Compound & Space group & System & Theory & Remark & Result & measured \\
\hline
RhMnNi$_{2}$Se$_{8}$ & #12 & - & DFT (LDA) & not the ground state & electronic density of states near the Fermi level (within about 0.4 eV) 0.500 states/eV per atom; electron spin polarization in an energy window around E$_{F}$ -12.08 %; maximum spin magnetic moment on a single atom 2.667 μB & - \\
CrPt2Cd & P4/mmm & +2.4% uniaxial strain along [110] & TASK & - & electronic density of states near the Fermi level (within about 0.4 eV) 0.675 states/eV per atom; maximum spin magnetic moment on a single atom 3.590 μB & - \\
LaFeO$_{3}$ & #167 & parallel spins & DFT-PBEsol & - & electronic density of states near the Fermi level (within about 0.4 eV) 0.549 states/eV per atom; electron spin polarization in an energy window around E$_{F}$ -62.88 %; maximum spin magnetic moment on a single atom 2.594 μB & LaFeO3 (Pnma): ordered moment = 4.65 μB (for Fe, 43 K, neutron powder diffraction) \\
Fe3Pd5 & Cmmm & no spin & vdW-DF-cx & - & electronic density of states near the Fermi level (within about 0.4 eV) 2.172 states/eV per atom & - \\
Nb$_{2}$MoReSe$_{8}$ & #156 & (0001) biaxial strain, ε = -2% & MN12-SX & - & electronic density of states near the Fermi level (within about 0.4 eV) 0.405 states/eV per atom & - \\
HfV2SnS8 & P2/m & spins ferromagnetic & SCAN+rVV10 & - & electronic density of states near the Fermi level (within about 0.4 eV) 0.345 states/eV per atom; electron spin polarization in an energy window around E$_{F}$ 77.49 %; maximum spin magnetic moment on a single atom 1.281 μB & - \\
Pt$_{6}$Ga$_{8}$Si & #148 & - & DFT (r2SCAN) & - & electronic density of states near the Fermi level (within about 0.4 eV) 0.204 states/eV per atom & - \\
Co$_{2}$AlSi & #225 & non-spin-polarized & hybrid DFT (HSE06) & - & electronic density of states near the Fermi level (within about 0.4 eV) 0.645 states/eV per atom; ΔE vs. the FM-initialized calculation 429.1 meV per Co atom & - \\
Sc4Ni6SnGe3 & Pm & at 4.5 GPa & DFT (r2SCAN) & - & electronic density of states near the Fermi level (within about 0.4 eV) 0.616 states/eV per atom & - \\
Mn$_{2}$Co$_{2}$Al$_{7}$ & #12 & (001) biaxial strain, ε = -2% & DFT-PBEsol & doubtful: this method may have relaxed the cell to another structure than the given one & electronic density of states near the Fermi level (within about 0.4 eV) 0.625 states/eV per atom; maximum spin magnetic moment on a single atom 0.001 μB & - \\
Zr$_{2}$WTi$_{2}$C$_{5}$ & #160 & R3m configuration, 25% heteroatomic pairs & DFT (r2SCAN) & - & electronic density of states near the Fermi level (within about 0.4 eV) 0.230 states/eV per atom; total energy with respect to the R-3m configuration with 0% unlike-atom pairs 5.466 meV per atom & - \\
Cu4O3 & I41/amd & -2.4% biaxial strain in the (110) plane & DFT-PBEsol & - & electronic density of states near the Fermi level (within about 0.4 eV) 0.441 states/eV per atom; electron spin polarization in an energy window around E$_{F}$ 2.56 %; maximum spin magnetic moment on a single atom 0.250 μB & unstrained Cu4O3 (I41/amd): ordered moment = 0.46 μB (single crystal, for Cu, single-crystal neutron diffraction) \\
PuTl$_{3}$ & #221 & - & DFT (LDA) & - & electronic density of states near the Fermi level (within about 0.4 eV) 1.738 states/eV per atom; Voigt–Reuss–Hill shear modulus 31.48 GPa; VRH-averaged elastic modulus E 81.56 GPa; Poisson's ratio (Hill) 0.295; longitudinal sound speed in the polycrystalline material 2.743 km s⁻¹; polycrystalline shear wave velocity 1.478 km s⁻¹ & - \\
WPo3Se8 & R-3m & - & hybrid DFT (HSE06) & doubtful: the average over energy may be far from the value at the Fermi level itself, and can even change the other way & electronic density of states near the Fermi level (within about 0.4 eV) 0.235 states/eV per atom & - \\
TiCoSi & #62 & P = 4 GPa & DFT-PBEsol & - & electronic density of states near the Fermi level (within about 0.4 eV) 0.755 states/eV per atom & - \\
VMo2O8 & P-3m1 & - & r²SCAN+rVV10 & - & electronic density of states near the Fermi level (within about 0.4 eV) 0.208 states/eV per atom; electron spin polarization in an energy window around E$_{F}$ 99.20 %; maximum spin magnetic moment on a single atom 0.906 μB & - \\
Ca2MgTl4Al2 & P1 & - & DFT (r2SCAN) & - & electronic density of states near the Fermi level (within about 0.4 eV) 0.365 states/eV per atom & - \\
ordered Cd$_{2}$SnS$_{1.5}$Se$_{1.5}$ & #8 & - & DFT-PBEsol & - & electronic density of states near the Fermi level (within about 0.4 eV) 0.145 states/eV per atom; Voigt–Reuss–Hill shear modulus 29.13 GPa; VRH-averaged elastic modulus E 76.39 GPa; Poisson's ratio (Hill) 0.311; longitudinal sound speed in the polycrystalline material 4.091 km s⁻¹; polycrystalline shear wave velocity 2.142 km s⁻¹ & - \\
ordered Ba$_{1.5}$Ca$_{0.5}$Ti$_{2}$O$_{5}$ & #139 & - & rMS-RPBEl & - & electronic density of states near the Fermi level (within about 0.4 eV) 0.303 states/eV per atom; electron spin polarization in an energy window around E$_{F}$ 15.17 %; maximum spin magnetic moment on a single atom 0.256 μB & - \\
V2ZrPd4Ge2Si2 & Immm & - & TM & - & electronic density of states near the Fermi level (within about 0.4 eV) 0.630 states/eV per atom; electron spin polarization in an energy window around E$_{F}$ 14.41 %; maximum spin magnetic moment on a single atom 1.274 μB & - \\
TaW$_{3}$S$_{7}$Te & #156 & +3% uniaxial strain parallel to [11-20] & OFR2 & - & electronic density of states near the Fermi level (within about 0.4 eV) 0.205 states/eV per atom & - \\
KV$_{2}$Br$_{6}$ & #162 & AFM, alternating (0001) planes & SOGGA & - & electronic density of states near the Fermi level (within about 0.4 eV) 0.709 states/eV per atom; maximum spin magnetic moment on a single atom 2.287 μB & - \\
V$_{8}$CrMo$_{3}$ & #12 & +1.5% (100) biaxial strain, out-of-plane dimension fixed & DFT-PBEsol & - & electronic density of states near the Fermi level (within about 0.4 eV) 1.207 states/eV per atom; strain energy per atom 9.320 meV per atom; average of the two in-plane principal stresses (tension taken as positive) 6.940 GPa & - \\
ordered NbMo$_{2.5}$W$_{2.5}$ & #13 & +1% (001) biaxial strain, out-of-plane dimension fixed & r²SCAN+SOC & - & electronic density of states near the Fermi level (within about 0.4 eV) 0.456 states/eV per atom & - \\
Mg$_{3}$Y$_{2}$Lu$_{2}$Co$_{2}$ & #12 & C2/m configuration, 75% heteroatomic pairs & optPBE-vdW & - & electronic density of states near the Fermi level (within about 0.4 eV) 0.895 states/eV per atom & - \\
ordered La$_{2}$Ni$_{3}$PtSi$_{0.5}$Ge$_{3.5}$ & #121 & - & DFT (r2SCAN) & - & electronic density of states near the Fermi level (within about 0.4 eV) 0.572 states/eV per atom; Voigt–Reuss–Hill shear modulus 48.26 GPa; VRH-averaged elastic modulus E 128.3 GPa; elastic modulus C$_{11}$ 150.8 GPa; elastic modulus C$_{12}$ 112.8 GPa; elastic modulus C$_{13}$ 104.6 GPa & - \\
Y6AsP4Bi & C2/m & +1.6% uniaxial strain along [001], other dimensions held & hybrid DFT (HSE06) & - & electronic density of states near the Fermi level (within about 0.4 eV) 0.078 states/eV per atom & - \\
La$_{5}$Zn$_{2}$Sn & #140 & - & DFT (r2SCAN) & - & electronic density of states near the Fermi level (within about 0.4 eV) 1.091 states/eV per atom & - \\
MgNi$_{2}$O$_{5}$ & #63 & non-spin-polarized & GAM & - & electronic density of states near the Fermi level (within about 0.4 eV) 0.785 states/eV per atom & - \\
RePt$_{3}$S$_{8}$ & #12 & - & rVV10 & - & electronic density of states near the Fermi level (within about 0.4 eV) 0.349 states/eV per atom; electron spin polarization in an energy window around E$_{F}$ 2.46 %; maximum spin magnetic moment on a single atom 1.196 μB & - \\
BaV$_{3}$O$_{8}$ & #12 & (001) biaxial strain, ε = +2% & BEEF-vdW & doubtful: the average over energy may be far from the value at the Fermi level itself, and can even change the other way & electronic density of states near the Fermi level (within about 0.4 eV) 0.278 states/eV per atom & - \\
LaMnSiN & #129 & non-spin-polarized & hybrid DFT (HSE06) & - & electronic density of states near the Fermi level (within about 0.4 eV) 0.345 states/eV per atom & - \\